{"compound": "tetragonal Ba3Sc2S6", "space_group": "I4/mmm", "method": "r²SCAN+rVV10", "formation energy from the elements [eV/atom]": -2.36}
{"compound": "orthorhombic AlPSe2S2", "space_group": "P222", "method": "r²SCAN+rVV10", "formation energy from the elements [eV/atom]": -0.55}
{"compound": "triclinic MgSb2F12", "space_group": "P-1", "method": "r²SCAN+rVV10", "formation energy from the elements [eV/atom]": -2.79}
{"compound": "orthorhombic BaBiO2Cl", "space_group": "Cmcm", "method": "r²SCAN", "formation energy from the elements [eV/atom]": -2.24}
{"compound": "orthorhombic Ba2BiAlSe5", "space_group": "Cmc2_1", "method": "r²SCAN+rVV10", "formation energy from the elements [eV/atom]": -1.53}
{"compound": "monoclinic Li5AlS4", "space_group": "P2_1/m", "method": "r²SCAN", "formation energy from the elements [eV/atom]": -1.49}
{"compound": "B2 PbTe", "lab value": "PbTe (Fm-3m): formation enthalpy -70.7 kJ/mol (298 K)", "method": "r²SCAN+rVV10", "formation energy from the elements [eV/atom]": -0.24}
{"compound": "monoclinic La2MgCrO6", "space_group": "C2/m", "method": "r²SCAN+U", "formation energy from the elements [eV/atom]": -3.22}
{"compound": "orthorhombic AgZnPS4", "space_group": "Pna2_1", "method": "r²SCAN", "formation energy from the elements [eV/atom]": -0.47}
{"compound": "monoclinic Ti3Ta2C4", "space_group": "C2/m", "method": "r²SCAN", "formation energy from the elements [eV/atom]": -0.89}
{"compound": "cubic CsFeO2", "method": "r²SCAN+U", "formation energy from the elements [eV/atom]": -1.76}
{"compound": "rhombohedral BaMg(SO4)2", "space_group": "R-3", "method": "r²SCAN", "formation energy from the elements [eV/atom]": -2.28}
{"compound": "orthorhombic Ca3BiAs", "space_group": "Pmmn", "method": "r²SCAN+rVV10", "formation energy from the elements [eV/atom]": -1.22}
{"compound": "NaAlH4", "space_group": "I41/a", "lab value": "formation enthalpy -115.5 kJ/mol (298 K)", "method": "r²SCAN", "formation energy from the elements [eV/atom]": -0.21}
{"compound": "tavorite-type LiCo(SO4)F", "method": "r²SCAN+U", "formation energy from the elements [eV/atom]": -1.95}
{"compound": "orthorhombic Sr4FeRuO8", "space_group": "Cmmm", "method": "r²SCAN+U", "formation energy from the elements [eV/atom]": -2.54}
{"compound": "Sr2VN3", "space_group": "C2/c", "method": "r²SCAN", "formation energy from the elements [eV/atom]": -1.35}
{"compound": "hexagonal Nd3CoGaS7", "space_group": "P6_3", "method": "r²SCAN", "formation energy from the elements [eV/atom]": -1.75}
{"compound": "tetragonal HgBeS2", "space_group": "I-42d", "method": "r²SCAN", "formation energy from the elements [eV/atom]": -0.69}
{"compound": "BaFe2S3", "space_group": "Pm", "method": "r²SCAN", "formation energy from the elements [eV/atom]": -1.24}
{"compound": "hexagonal CsAlF4", "space_group": "P-62m", "method": "r²SCAN", "formation energy from the elements [eV/atom]": -3.65}
{"compound": "demicheleite-(Br) (BiSBr)", "lab value": "formation enthalpy -168 kJ/mol (give or take 0.02, at 298 K, from decomposition pressures)", "method": "r²SCAN+rVV10", "formation energy from the elements [eV/atom]": -0.66}
{"compound": "rhombohedral Fe13O14", "space_group": "R-3", "method": "r²SCAN+U", "formation energy from the elements [eV/atom]": -1.46}
{"compound": "Yb2AlSi2", "space_group": "P4/mbm", "method": "r²SCAN", "formation energy from the elements [eV/atom]": -0.65}
{"compound": "trigonal AlSiTe3", "space_group": "P-31m", "method": "r²SCAN+rVV10", "formation energy from the elements [eV/atom]": -0.33}
{"compound": "tetragonal La2Hf2O5S2", "space_group": "I4/mmm", "method": "r²SCAN", "formation energy from the elements [eV/atom]": -3.45}
{"compound": "Ga2P3O9F3", "space_group": "P63/m", "method": "r²SCAN", "formation energy from the elements [eV/atom]": -2.45}
{"compound": "Ba2NbO3N", "space_group": "Cmcm", "method": "r²SCAN", "formation energy from the elements [eV/atom]": -2.66}
{"compound": "monoclinic Mg3In2F8", "space_group": "C2/m", "method": "r²SCAN+rVV10", "formation energy from the elements [eV/atom]": -3.18}
{"compound": "BiAs3S6", "space_group": "P21/m", "method": "r²SCAN+rVV10", "formation energy from the elements [eV/atom]": -0.18}
{"compound": "orthorhombic Cu2SO4", "space_group": "Fddd", "lab value": "formation enthalpy -748 kJ/mol (298.15 K)", "method": "r²SCAN+rVV10", "formation energy from the elements [eV/atom]": -1.00}
{"compound": "monoclinic VPS4", "space_group": "C2/m", "method": "r²SCAN+rVV10", "formation energy from the elements [eV/atom]": -0.67}